Task: estimate the PBEsol result for a (110)-oriented Ca2Ge3O8 surface (C2/m, no. 12) (film 15.4 angstroms in thickness).
Answer: calculated band gap 3.0 eV

Q: What does GW (G0W0@HSE06) give for ordered Na0.5Li1.5CO3 (P-3m1, no. 164)?
A: The calculated band gap is 6.4 eV.

Q: What does r2SCAN0 give for Ca2LaInSeS3 (Pm, no. 6)?
A: The calculated band gap is 1.2 eV.

Q: What does HSE06 give for MgAlGaGeN4 (Ima2)?
A: The calculated band gap is 2.0 eV.

Q: What does HISS give for a sheet of CaOCl (C2/m, no. 12) (2 monolayers)?
A: The calculated band gap is 6.3 eV.

Task: estimate the LDA result for BaSrGa2F10 (C2).
Answer: calculated band gap 5.5 eV

Task: estimate the LDA result for a (010)-oriented IrPdSi2 surface (P21/m, no. 11) (film 3.5 angstroms in thickness).
Answer: calculated band gap 0.0 eV

Task: estimate the r2SCAN result for Mn2V2Cr3Ru (Pmmm, no. 47) (remark: doubtful).
Answer: calculated band gap 0.0 eV

Q: What does LDA (VWN) give for a (001) film of TiPSe (thickness t ≈ 12 Å (ordered-cell indices))?
A: The calculated band gap is 0.0 eV.

Q: What does HISS give for a (001)-oriented LuBiO4 surface (P2/c, no. 13) (film 8.1 angstroms in thickness)?
A: The calculated band gap is 3.2 eV.

Task: estimate the rVV10 result for GeI2 (R-3m, no. 166).
Answer: calculated band gap 1.8 eV
In experiments on GeI2 (P-3m1), the band gap is 2.59 eV (optical measurement).

Task: estimate the r2SCAN+SOC result for ordered SrMg0.5Zn0.5Bi2 (I-4m2, no. 119).
Answer: calculated band gap 0.0 eV

Task: estimate the HSE06 result for a (110)-oriented β-RbCuC2 surface (film 12.6 angstroms in thickness).
Answer: calculated band gap 3.1 eV

Task: estimate the LDA result for the (100) surface of UMn4P2 (P42/mnm) (10.4 Å film) (remark: doubtful).
Answer: calculated band gap 0.0 eV

Q: What does LDA give for Ni2Sn3 (P63/mmc, no. 194)?
A: The calculated band gap is 0.0 eV.

Q: What does HSE06 give for a (11-20)-oriented HfAuN surface (R-3m, no. 166) (film 10.5 angstroms in thickness)?
A: The calculated band gap is 0.6 eV.